Calculated properties

According to HSE06 hybrid DFT, tetragonal Zn2GeSe4 (space group I-4, no. 82) has a calculated Eg of 2.02 eV.

According to QSGW, AlOBr (space group Pmmn) has a calculated Eg of 7.78 eV.

According to HSE06 hybrid DFT, monoclinic SrRuH8 (space group P2_1/m, no. 11) has a calculated Eg of 3.76 eV.

At the HSE06 hybrid DFT level, tetragonal K2MgSnTe4 (space group I-42m, no. 121) shows a calculated Eg of 1.62 eV.

At the HSE06 hybrid DFT level, YF3 (space group Cmcm) shows a calculated Eg of 9.86 eV.

According to r2SCAN meta-GGA, trigonal CsRbPdC2 (space group P3m1, no. 156) has a calculated Eg of 1.85 eV.

According to HSE06 hybrid DFT, cubic HfSeS (space group F-43m, no. 216) has a calculated Eg of 0.99 eV.

At the HSE06 hybrid DFT level, orthorhombic TbScS3 (space group Pnma, no. 62) (remark: 4f levels left out) shows a calculated Eg of 2.75 eV.

At the HSE06 hybrid DFT level, monoclinic ZnNBr2 (space group P2/m, no. 10) shows a calculated Eg of 3.62 eV.

At the HSE06 hybrid DFT level, LiMnSb (space group P4/nmm) shows a calculated Eg of 1.04 eV.

At the HSE06 hybrid DFT level, trigonal AgHgScI6 (space group P312, no. 149) shows a calculated Eg of 1.83 eV.

At the HSE06 hybrid DFT level, orthorhombic Cs2TeSe4 (space group Cmcm, no. 63) shows a calculated Eg of 1.68 eV.

According to HSE06 hybrid DFT, tetragonal Rb2PtCl4 (space group P4/mmm, no. 123) has a calculated Eg of 3.50 eV.

At the r2SCAN meta-GGA level, SrAlB4 (space group P6/mmm) shows a calculated Eg of 0.00 eV.

At the r2SCAN meta-GGA level, wolframite-type MgWO4 (space group P2/c) shows a calculated Eg of 3.80 eV. In experiments on it, the band gap is 4.06 eV (wolframite, monoclinic).

According to HSE06 hybrid DFT, rhombohedral NaAsTe2 (space group R-3m, no. 166) has a calculated Eg of 1.21 eV.

According to HSE06 hybrid DFT, Li2ICl (space group P3m1) has a calculated Eg of 5.01 eV.

At the HSE06+D3 level, PtS2 (space group P-3m1) shows a calculated Eg of 0.71 eV. Experimentally, it has a band gap of 0.95 eV (layer-type structure).

According to r2SCAN meta-GGA, tetragonal Lu2Rh (space group I4/mmm, no. 139) has a calculated Eg of 0.00 eV.

At the HSE06 hybrid DFT level, trigonal Na2BaO2 (space group P-3m1, no. 164) shows a calculated Eg of 4.29 eV.

According to r2SCAN meta-GGA, rhombohedral CsTlF3 (space group R-3, no. 148) has a calculated Eg of 2.82 eV.

According to HSE06 hybrid DFT, rhombohedral LiNdTi2O6 (space group R3, no. 146) (remark: 4f levels left out) has a calculated Eg of 4.37 eV.

According to HSE06 hybrid DFT, K2RhInH6 (space group Fm-3m) has a calculated Eg of 1.20 eV.

At the HSE06 hybrid DFT level, orthorhombic HNO3 (space group Cmc2_1, no. 36) shows a calculated Eg of 5.52 eV.